Computed values

## Cu3Be2B3Te8 in Pc, #7
r2SCAN results
high-frequency dielectric constant ε_∞ (r2SCAN): 9.48

## ScZr2TlB5(0001) surface in R-3m, #166
r2SCAN results
γ_surf: 0.49 J/m^2

## NiAu2Pb6 in P-62m, #189
r2SCAN results
bulk modulus B_0: 64 GPa

## AuIn3As2Te2(001) surface in P-4m2, #115
RPBE results
remark: relaxed again to a volume 9% larger than its try's
RPBE ΔE_ads(*H): 1.32 eV

## ordered Bi2Te1.5Se1.5 in R3m, #160
r2SCAN+rVV10 results
net magnetic moment μ: 0.00 μB/atom

## double perovskite Sr2InTaO6
r2SCAN results
volume: 13.4 A^3/atom
measured: volume = 13.35 Å³/atom (diffraction)

## Li9Mg8Ni2(010) surface in Cmmm, #65, nonmagnetic calculation
r2SCAN results
γ_surf: 0.44 J/m^2

## Mg14Cd6Zn14SnSe35(010) surface in Cm, #8
r2SCAN results
γ_surf: 0.35 J/m^2

## MgBeSi2As4 in I-4, #82
r2SCAN results
ρ: 3.82 g/cm3
E_hull (compound itself excluded from the hull): 47 meV atom⁻¹
cohesive energy (E_coh): 3.60 eV per atom

## rock-salt barium oxide
the study of doping limits (r2SCAN+rVV10, against HSE06's band edges) results
p-type Fermi-level pinning energy above the valence-band maximum: 0.16 eV
n-type doping limit below the CBM: -0.88 eV

## CsLa2RuTe2 in P-3m1, #164
r2SCAN results
remark: the magnetic order is undecided
max. atomic moment: 0.79 μB
saturation magnetisation μ_0M_s: 0.05 T
lowest energy among non-FM spin configurations, referenced to FM: 0.0 meV per magnetic atom

## Mo2GeB2 in P4/mbm
r2SCAN results
ΔE_f: -0.08 eV per atom

## RuIrSn8(010) surface in C222, #21
r2SCAN results
γ_surf: 0.67 J/m^2

## Lu2Sc4WN8(110) surface in Imm2, #44
r2SCAN results
γ_surf: 2.21 J/m^2

## MnAu6Al2 in C2/m
r2SCAN results
remark: the magnetic order is undecided
net magnetic moment μ: 0.00 μB/atom

## TiMnSb in F-43m, #216
r2SCAN results
max. atomic moment: 3.13 μB
saturation magnetisation μ_0M_s: 0.35 T
magnitude of the spin polarisation of the Fermi-level density of states: 18 %

## CsAcO2 in R-3m, #166
r2SCAN+rVV10 results
bulk modulus B_0: 66 GPa

## full-Heusler Rh2MnSi
r2SCAN results
volume: 13.2 A^3/atom

## Rb2Lu2Ti3O10 in P21/c, (100) surface
r2SCAN results
γ_surf: 0.12 J/m^2

## ThNi2Ir3 in P6/mmm, #191
r2SCAN results
ρ: 16.01 g/cm3
E_hull (compound itself excluded from the hull): -33 meV atom⁻¹
cohesive energy (E_coh): 6.68 eV per atom
density of states at the Fermi level: 0.67 per eV per atom

## CsTa7Te4 in Cmmm
r2SCAN+rVV10 results
bulk modulus B_0: 57 GPa

## BaAg2Al3 in P6/mmm, #191
r2SCAN results
ΔE_f: -0.26 eV per atom

## Ca2HfN2 in R-3m, #166
r2SCAN+rVV10 results
volume: 16.8 A^3/atom

## Pb15RhS32 in I4
HSE06 results
volume: 23.8 A^3/atom